* Co5Mn(101) in P4/mmm, no. 123, thickness t = 7.1 Å: MEAM (force field) E_surf 1.95 J/m^2
* TlBO3 in R-3c, no. 167: MACE-MPA-0 (machine-learned potential) cell volume per atom 12.1 Å^3/atom
* AgNiCaGe in P4/nmm, no. 129: r²SCAN+SOC N(E) within ~0.4 eV of EF 0.571 states/eV per atom
* GaIrFe(10-10) in P-62m, no. 189, thickness t = 10.3 Å: GGA-PBEsol N(E) within ~0.2 eV of EF 0.862 states/eV per atom, DOS spin polarization near EF -29.32 %, max. atomic spin moment ms 2.821 Bohr magnetons
* Cu2Pt5NiFe4 in I4/mmm, no. 139: GAM N(E) within ~0.4 eV of EF 0.677 states/eV per atom, DOS spin polarization near EF -50.54 %, max. atomic spin moment ms 3.073 Bohr magnetons
* ruthenium diselenide in Pa-3, no. 205: PET-MAD-S 1.6 (machine-learned potential) cell volume per atom 18.0 Å^3/atom; vs measured: volume = 17.41 Å³/atom (diffraction)
* Ga2ZnAgSc4 in R-3m, no. 166: r²SCAN lattice parameter a 4.751 Å, c-axis lattice parameter 23.27 Å
* Al2SrH2(11-20) in P-3m1, no. 164, thickness t = 9.0 Å: r²SCAN (remark: doubtful: it includes the strain energy of another functional's geometry) E_surf 1.19 J/m^2